Q: What does r2SCAN give for the neutral Ti_i defect in NbTi3O8 in Pmm2 (pure-element reservoirs, 24-atom supercell)?
A: The E_f is 1.6 eV.

Task: estimate the PBEsol result for a (11-20)-oriented MgPb2SSe2 surface in P3m1 (10.2 Å thick film).
Answer: electron affinity χ 3.5 eV

Task: estimate the vdW-DF-C09 result for the (001) surface of Nb2B3 in Cmcm (7.8 Å film) (remark: doubtful: it includes the strain energy of another functional's geometry).
Answer: specific surface energy 3.7 J m⁻²

Q: What does HSE06 give for the (010) surface of RbO2 in C2/c (4.5 Å film) (remark: doubtful)?
A: The calculated minimum direct band gap is 0.778 eV.

As measured, Cu2HgSnS4 (I-42m) has a band gap of 0.9 eV (powder, diffuse reflectance).
Q: What does HSE06 give for Cu2HgSnS4 in Pmn2_1?
A: The calculated electronic band gap is 0.7 eV.

Task: estimate the rVV10 result for Nb2Sn3S6Se4 in Cm.
Answer: calculated electronic band gap 0.2 eV

Q: What does r2SCAN0 give for SrPbTi6O14 in Pm (remark: doubtful: it includes the strain energy of another functional's geometry)?
A: The mixing energy relative to PbTi3O7 and SrTi3O7 in the P21/m structure is -0.973 meV/atom.

Q: What does PBEsol give for the (10-10) surface of Mg2NiSi in P63/mmc (7.1 Å film)?
A: The DOS within ~0.4 eV of E_F is 0.460 states/eV per atom.